At the DFT (PBE) level, CGeSiSn in Cm shows a unit cell dimension a of 12.78 Å, a b-axis lattice constant of 3.524 Å, a lattice parameter c of 7.003 Å, a density of 4.968 g/cm³, a mean NN distance of 2.089 Å and a conventional unit-cell parameter β of 101.0 °.

At the PBE+U level, Ni2O4Se in P4122 shows a unit cell dimension a of 6.196 Å and a lattice parameter c of 8.456 Å.

As measured, K2MnO7V2 (P-421m) has a = 8.609, c = 5.537 Å (single crystal, single-crystal X-ray diffraction). According to PBE+U, K2MnO7V2 in P-421m has a unit cell dimension a of 8.756 Å and a lattice parameter c of 5.681 Å.

At the PBE+D3(BJ) level, S4Se4Sn3Zr in P3m1 ((0001)-plane biaxial strain: +2.4%) shows a unit cell dimension a of 3.813 Å, a lattice parameter c of 23.32 Å, a density of 5.042 g/cm³, a mean NN distance of 2.658 Å, a shortest S–X distance (X in the first shell) of 2.620 Å and a largest S–ligand distance in the first coordination shell of 2.629 Å.

At the DFT (PBEsol) level, Au3Cu3Sn2 in P-6m2 shows a unit cell dimension a of 6.005 Å, a lattice parameter c of 4.260 Å, a density of 12.72 g/cm³ and a mean NN distance of 2.735 Å.

According to rVV10, Br2Cl2MnNi in C2/m has a unit cell dimension a of 12.21 Å, a b-axis lattice constant of 3.678 Å, a lattice parameter c of 6.382 Å, a density of 4.030 g/cm³, a mean NN distance of 2.517 Å and a conventional unit-cell parameter β of 98.10 °.

At the DFT (PBE) level, CGeSn2 in P3m1 (uniaxially strained by +2% along [0001]) shows a unit cell dimension a of 3.935 Å, a lattice parameter c of 6.847 Å, a density of 5.825 g/cm³, a mean NN distance of 2.360 Å, a shortest Ge–X distance (X in the first shell) of 2.584 Å and a largest Ge–ligand distance in the first coordination shell of 2.731 Å.

According to DFT (PBE), TbYVC2 in Pnma has a unit cell dimension a of 6.556 Å, a b-axis lattice constant of 5.111 Å and a lattice parameter c of 9.968 Å.

According to DFT (PBE), Sm2Co14Ga3B2 in C2/m has a unit cell dimension a of 9.653 Å, a b-axis lattice constant of 8.632 Å, a lattice parameter c of 6.442 Å and a conventional unit-cell parameter β of 98.80 °.

According to DFT (r2SCAN), NbO4Ta in P21/c (uniaxially strained by +3% along [100]) has a unit cell dimension a of 5.902 Å, a b-axis lattice constant of 4.859 Å, a lattice parameter c of 5.766 Å, a density of 7.890 g/cm³, a mean NN distance of 2.011 Å and a shortest O–X distance (X in the first shell) of 2.007 Å.

At the DFT (PBE) level, GeO4Sn in Pmn21 shows a unit cell dimension a of 3.093 Å, a b-axis lattice constant of 9.341 Å, a lattice parameter c of 4.633 Å, a density of 6.335 g/cm³, a mean NN distance of 1.963 Å and a shortest Ge–X distance (X in the first shell) of 1.911 Å.

Experiment gives unstrained Sr2SnO4 (K2MgF4 type, I4/mmm) a = 4.037, c = 12.53 Å. At the DFT (r2SCAN) level, Ruddlesden-Popper strontium orthostannate in I4/mmm ((110)-plane biaxial strain: -0.8%) shows a unit cell dimension a of 4.059 Å, a lattice parameter c of 12.55 Å, a density of 5.746 g/cm³, a mean NN distance of 2.140 Å, a shortest Sn–X distance (X in the first shell) of 2.030 Å and a largest Sn–ligand distance in the first coordination shell of 2.056 Å.

In the lab, FeB (Pnma) shows a = 5.493 Å (polycrystal, XRD, on the paper's own axes). In the lab, unstrained FeB (Pnma) shows a density of 6.75 g/cm³. According to DFT (PBEsol), FeB in Pnma (+2% biaxial strain in the (010) plane) has a unit cell dimension a of 5.426 Å, a b-axis lattice constant of 2.878 Å, a lattice parameter c of 4.037 Å, a density of 7.023 g/cm³, a mean NN distance of 1.950 Å and a shortest Fe–X distance (X in the first shell) of 2.120 Å.

In the lab, LaPO4 (monazite, P21/c) shows a density of 5.08 g/cm³ (calculated from cell). At the DFT (PBE) level, LaPO4 in I41/amd shows a unit cell dimension a of 7.305 Å, a lattice parameter c of 6.339 Å, a density of 4.593 g/cm³ and a mean NN distance of 1.717 Å.

According to DFT (PBEsol), CuNi2Sn in F-43m (under an applied pressure of 1.5 GPa) has a unit cell dimension a of 5.890 Å, a density of 9.740 g/cm³ and a mean NN distance of 2.550 Å.

At the DFT (PBEsol) level, CsI6RbSn in F-43m shows a unit cell dimension a of 11.51 Å, a density of 4.785 g/cm³ and a mean NN distance of 3.136 Å.